Zn4Se2STe (space group No. 6), +0.75% biaxial strain in the (010) plane
functional: GGA-PBEsol
electron effective mass: 0.10 m_e

WTi3CN3 (space group No. 156), +1.5% uniaxial strain along [11-20], other dimensions held
functional: GGA-PBE
density of states within about 0.2 eV of the Fermi level: 0.684 states/eV per atom
energy relative to the unstrained cell: 3.437 meV/atom
uniaxial stress, positive in tension: 7.157 GPa

Nb4BPTe2 (space group No. 164), -0.75% biaxial strain in the (0001) plane
functional: GGA-PBE
lattice constant a: 3.580 Å
lattice constant c: 12.97 Å
density: 7.710 g/cm³
mean distance to the nearest neighbour: 2.508 Å
shortest distance from P to its first shell of neighbours: 2.420 Å
longest distance from P to its first shell of neighbours: 2.420 Å

HfZr2TiSi4 (space group No. 6), +1% biaxial strain in the (001) plane
functional: GGA-PBE
volume: 17.1 Å³/atom

TiAl3O6 (space group R3)
functional: GGA-PBE
volume: 9.3 Å³/atom

SrMgHfZrO6 (space group No. 25), at 2 GPa
functional: GGA-PBEsol
lattice constant a: 5.753 Å
lattice constant b: 5.758 Å
lattice constant c: 4.167 Å
density: 5.746 g/cm³
mean distance to the nearest neighbour: 2.077 Å
shortest distance from Mg to its first shell of neighbours: 2.076 Å

Ce2AsO2 (space group No. 139)
functional: GGA-PBE
magnetic moment: 0.17 μB/atom

ScAlO3 (space group No. 155), +0.75% biaxial strain in the (11-20) plane
functional: GGA-PBEsol
calculated smallest direct gap: 4.487 eV

Co2Pd (space group No. 71), +3% biaxial strain in the (001) plane, other dimensions held
functional: GGA-PBEsol
magnetic moment: 1.29 μB/atom

rutile CoF2
functional: MACE-MPA-0 (machine-learned potential)
remark: not the ground state
volume: 12.4 Å³/atom
expt.: volume 11.68 Å³/atom (diffraction)

HfTi2C3 (space group No. 139)
functional: GGA-PBE
remark: without LO-TO splitting
highest zone-center phonon: 663 cm-1

W2AlC (space group P63/mmc)
functional: MACE-MPA-0 (machine-learned potential)
formation energy: -0.03 eV/atom

LaZn2 (space group No. 191), +0.75% shear strain between [1-100] and [0001]
functional: r²SCAN
density of states within about 0.2 eV of the Fermi level: 1.002 states/eV per atom
mean Fermi velocity: 3.310 10⁵ m/s
energy relative to the unstrained cell: 0.029 meV/atom
shear stress: 0.068 GPa

AuPbO2 (space group No. 194)
functional: PET-MAD-S 1.6 (machine-learned potential)
volume: 18.1 Å³/atom

Al3As2Sb (space group No. 156), +1.5% biaxial strain in the (10-10) plane, other dimensions held
functional: r2SCAN+rVV10
remark: doubtful
electron effective mass: 0.34 m_e

YLuAl2O6 (space group No. 121), on the lattice of LaLuAl2O6
functional: r²SCAN
calculated smallest direct gap: 4.265 eV

Ga3PAs2 (space group No. 156)
functional: GGA-PBEsol
bulk modulus: 74 GPa

Zr3HfO8 (space group P-4m2)
functional: HSE
calculated band gap: 5.83 eV

FeGa2 (space group No. 123)
functional: r²SCAN
density of states within about 0.2 eV of the Fermi level: 0.288 states/eV per atom
mean Fermi velocity: 6.545 10⁵ m/s
spin polarisation near the Fermi level: 1.59 %
largest spin moment on one atom: 2.532 μB

3R-MoS2 (space group R3m), +0.5% biaxial strain in the (0001) plane
functional: HSE06@PBE
calculated smallest direct gap: 2.211 eV

high cristobalite (SiO2), at 3 GPa
functional: Tersoff (force field)
volume: 17.8 Å³/atom
expt.: SiO2 (Fd-3m) at ambient pressure: volume 15.04 Å³/atom (diffraction)

TaNbC2 (space group P-6m2)
functional: LDA
formation energy: -0.22 eV/atom

Mo3WSe8 (space group Pmm2)
functional: SCAN
remark: doubtful: it includes the strain energy of another functional's geometry
formation energy: -0.63 eV/atom

Hf3GeO8 (space group No. 25)
functional: MACE-MPA-0 (machine-learned potential)
volume: 11.1 Å³/atom

GeSi5N8 (space group No. 82), -3% uniaxial strain along [110]
functional: PET-MAD-S 1.6 (machine-learned potential)
volume: 9.7 Å³/atom

ScAlBN3 (space group No. 156)
functional: r2SCAN+rVV10
remark: doubtful
hole mass (harmonic mean over directions): 0.693 m_e

TaNbV2N4 (space group No. 25), +1% biaxial strain in the (001) plane
functional: GGA-PBE
volume: 10.0 Å³/atom

Ba3HfZr2O9 (space group No. 65), +1% biaxial strain in the (001) plane
functional: GGA-PBE
longest distance from O to its first shell of neighbours: 2.144 Å
strain normal to the (001) plane: -0.521 %

rocksalt CsF (space group No. 225)
functional: GGA-PBE
volume: 28.6 Å³/atom
expt.: volume 27.11 Å³/atom (diffraction)

TiNbAl6 (space group C2/m), -1.2% biaxial strain in the (100) plane
functional: GGA-PBEsol
longest distance from Al to its first shell of neighbours: 2.889 Å
strain normal to the (100) plane: 0.460 %

NbS2Br2, isolated sheet
functional: rSCAN
electron affinity: 4.09 eV

CsCl-type SiCo (space group No. 221)
functional: GGA-PBEsol
magnetic moment: 0.31 μB/atom